Calculated properties

In the lab, WMgO4 (P2/c) shows a formation enthalpy of -1516 kJ/mol, or -2.619 eV/atom (298 K). WMgO4 (space group No. 88) was studied in DFT (PBEsol), where its energy of formation equals -2.40 eV per atom. Within PET-OMAD-S (machine-learned potential), SnSi5C6 (space group No. 25) is found to have an energy of formation of -0.05 eV per atom. Experimentally, SnCdAg2S4 (phase not stated) has a formation enthalpy of -383.3 kJ/mol, or -0.4966 eV/atom (298 K). stannite SnCdAg2S4 was studied in DFT (PBEsol), where its energy of formation equals -0.36 eV per atom. WNb3Ta4 (space group No. 123) was studied in vdW-DF3-opt2, where its energy of formation equals -0.02 eV per atom. Within r2SCAN+D3(BJ)-ATM, ordered BeZnTe0.5Se1.5 (space group No. 6) (remark: doubtful: it includes the strain energy of another functional's geometry) is found to have an energy of formation of -0.73 eV per atom. When MoTe2 (P21/m) is measured, the formation enthalpy is -84 kJ/mol, or -0.2902 eV/atom (powder, 298.15 K, quoted from O'Hare and Hope). 1T-MoTe2 (space group No. 164) was studied in DFT-LDA, where its energy of formation equals -0.14 eV per atom. Within r2SCAN+rVV10, SiGe2P4 (space group Fd-3m) is found to have an energy of formation of 0.21 eV per atom. Al2AgRu3Ti2 (space group No. 119) was studied in AM05, where its energy of formation equals -0.57 eV per atom. Within HSE06 hybrid DFT, HfLi4S4 (space group No. 121) is found to have an energy of formation of -1.48 eV per atom. Fe2Pt (space group Cmmm) was studied in MACE-MPA-0 (machine-learned potential), where its energy of formation equals -0.13 eV per atom. ordered Pt4Sn0.5Ge0.5 (space group No. 12) was studied in BEEF-vdW, where its energy of formation equals -0.17 eV per atom. Within HSE06 hybrid DFT, Pd2LaMgGe (space group No. 119) is found to have an energy of formation of -0.82 eV per atom.